monoclinic palladium niobium selenide (PdNb2Se6) [C2/m] (+1.5% biaxial strain in the (100) plane) was studied in rev-vdW-DF2, where its theoretical band gap equals 0.00 eV. rhombohedral Rb-K-Au-Bi compound Rb2KAu3Bi2 [R-3m] was studied in TPSSh, where its theoretical band gap equals 1.50 eV. Within RS-DDH, Cs2InF5 [P4/mmm] (-0.75% biaxial strain in the (001) plane) is found to have a theoretical band gap of 9.79 eV. tetragonal Au-Mn compound Au2Mn [I4/mmm] was studied in LDA, where its theoretical band gap equals 0.00 eV. Within HSE12, K2HgSiTe4 [P42/mcm] (P-42m order with 0% unlike pairs) is found to have a theoretical band gap of 0.83 eV. Within optPBE-vdW, hexagonal Mn-Fe compound Mn3Fe [P6_3/mmc] is found to have a theoretical band gap of 0.00 eV. orthorhombic Cr-Co compound Cr3Co [Cmcm] was studied in PBEsol (remark: doubtful), where its theoretical band gap equals 0.00 eV. Within r2SCAN, tetragonal lanthanum titanium bismuth oxide (LaTi2BiO6) [I4mm] is found to have a theoretical band gap of 0.00 eV. Within HSE06, In2GaBP4 [Pmm2] is found to have a theoretical band gap of 1.24 eV. YIn3AlN5 [Imm2] (on the lattice of ScIn3AlN5) was studied in HSE06, where its theoretical band gap equals 1.47 eV. Within TASK, trigonal Ac2I2Si [P-3m1] is found to have a theoretical band gap of 1.06 eV. Within HSE06, rhombohedral Al2As7B3Ga2 [R3m] (at 10 GPa) is found to have a theoretical band gap of 0.92 eV. monoclinic barium lanthanum oxide (Ba2La2O5) [P2_1/c] was studied in PBE0 (remark: doubtful: the step to a band edge, which was taken from another method's bands, may not hold here), where its theoretical band gap equals 6.04 eV. Within HSEsol, trigonal Al4BGaP6 [P3m1] (on the lattice of GaAl4BAs6) is found to have a theoretical band gap of 1.41 eV. delta-WN [P-6m2] was studied in rev-vdW-DF2, where its theoretical band gap equals 0.00 eV. Within PBEsol, monoclinic cadmium lead tin sulfide (CdPb2SnS4) [C2/m] (on the lattice of MgPb2SnS4) is found to have a theoretical band gap of 0.27 eV. Within PBEsol+DMFT, tetragonal W-Pd-Pt compound WPd2Pt [I4/mmm] (+1.5% biaxial strain in the (001) plane) is found to have a theoretical band gap of 0.00 eV. Within AM05, triclinic ordered HgTe0.5S0.5 [P1] (+2.4% uniaxial strain along [100]) is found to have a theoretical band gap of 0.77 eV. Cs2BaSrTe2F2 [P4mm] (at 1.5 GPa) was studied in SCAN0, where its theoretical band gap equals 2.65 eV. Within PBEsol+DMFT, orthorhombic cobalt iron boride (CoFe7B4) [Amm2] is found to have a theoretical band gap of 0.00 eV. CSe2 [Pnma] (at 8 GPa) was studied in B1WC, where its theoretical band gap equals 1.55 eV. hexagonal GeInP [P6_3mc] (-1.5% biaxial strain in the (11-20) plane) was studied in WC, where its theoretical band gap equals 0.00 eV. Within HLE17, Ni8AgIn3 [P-6m2] is found to have a theoretical band gap of 0.00 eV. C10H10I2N2Pd [C2/m] was studied in PBEsol+DMFT, where its theoretical band gap equals 2.00 eV. Zr2WTiTe8 [C2/m] (-1.5% biaxial strain in the (100) plane) was studied in MGGAC, where its theoretical band gap equals 0.00 eV. triclinic C14H10N4O4 [P-1] (at 1 GPa) was studied in HSE06+D3, where its theoretical band gap equals 4.21 eV. rhombohedral BrIrTe [R3m] was studied in HSE06, where its theoretical band gap equals 1.79 eV. C4F4S3 [P-1] was studied in HISS+SOC, where its theoretical band gap equals 4.15 eV. monoclinic niobium palladium selenide (Nb2PdSe4) [C2/m] was studied in PBEsol+DMFT, where its theoretical band gap equals 0.00 eV. Within vdW-DF-C09, trigonal S3Se2TeZr3 [P3m1] (-0.8% biaxial strain in the (0001) plane) is found to have a theoretical band gap of 0.00 eV. Within HSE06, kesterite-type Cu2Se4SnZn (+4.5% shear strain between [100] and [001]) is found to have a theoretical band gap of 0.70 eV. In experiments on unstrained Cu2Se4SnZn (I-4), the band gap is 0.98 eV (powder, diffuse reflectance). La2PbI2 [R-3m] (-1% biaxial strain in the (001) plane) was studied in HSE06+D3, where its theoretical band gap equals 0.56 eV.